Calculated properties

orthorhombic Pd in Cmcm
functional: MEAM (force field)
volume: 15.4 Å^3/atom
experiment: Pd (Fm-3m): volume = 14.75 Å³/atom (diffraction)

tetragonal rubidium calcium indium phosphide (RbCaInP₂) in P-4m2, (001) biaxial strain, ε = -2.4%
functional: PBE
strain-induced change in total energy: 7.947 meV atom⁻¹
average in-plane stress (σxx + σyy)/2 (tensile > 0): -1.559 GPa

Sc5Al3N8 in R-3m
functional: PBEsol
electron effective mass: 0.31 m_e

GaSb₃Te₆, 2D form
functional: HSE06
remark: doubtful: the step to a band edge, which was taken from another method's bands, may not hold here
calculated minimum vertical band gap: 0.754 eV

La2LuAlO6 in C2/m
functional: r2SCAN
volume: 12.8 Å^3/atom

tetragonal ordered Mg₀.₅Hg₀.₂₅Zn₀.₂₅O in P4/mmm
functional: PBEsol
calculated Eg: 0.00 eV

galena (PbS) in Fm-3m
functional: PW91
hole conductivity effective mass (directional harmonic mean): 0.136 m_e
experiment: hole mass = 0.1 m_e (approximate)

tetragonal strontium hafnium tin oxide (Sr₂HfSnO₆) in P4/m
functional: PBEsol
calculated Eg: 3.57 eV

orthorhombic magnesium cobalt oxide (MgCoO₂) in Ama2
functional: rigid-ion Morse (force field)
volume: 12.6 Å^3/atom

monoclinic hafnium tantalum carbide (Hf₂Ta₃C₅) in C2/m
functional: r2SCAN
volume: 11.6 Å^3/atom

ZrTaNb2N4 in P-6m2, +3% uniaxial strain along [0001], other dimensions held
functional: PBEsol
mean density of states in a window of roughly ±0.2 eV centred on EF: 0.222 states/eV per atom
strain-induced change in total energy: 18.30 meV atom⁻¹
σ_uniaxial (tensile > 0): 18.18 GPa

trigonal ordered Ge₀.₂₅Si₀.₇₅C in P3m1, (0001) biaxial strain, ε = -1.5%
functional: LDA
calculated minimum vertical band gap: 3.260 eV

trigonal ordered In₀.₅Ga₀.₂₅Al₀.₂₅N in P3m1
functional: LDA
calculated Eg: 0.77 eV

YScGaN3 in Imm2, at 10 GPa
functional: LDA
hole conductivity effective mass (directional harmonic mean): 0.458 m_e

orthorhombic TiSi₂O₆ in C222, (100) plane strained biaxially by +2.4%, remaining dimensions unchanged
functional: rigid-ion Morse (force field)
strain-induced change in total energy: 14.27 meV atom⁻¹
average in-plane stress (σxx + σyy)/2 (tensile > 0): 5.903 GPa

RuNi6Al in P4/mmm, +1.6% uniaxial strain along [110], other dimensions held
functional: PBE
mean density of states in a window of roughly ±0.2 eV centred on EF: 1.069 states/eV per atom
spin polarisation of the electronic states near the Fermi level: -21.35 %
highest spin moment of any atom: 1.339 μB
strain-induced change in total energy: 2.093 meV atom⁻¹
σ_uniaxial (tensile > 0): 3.986 GPa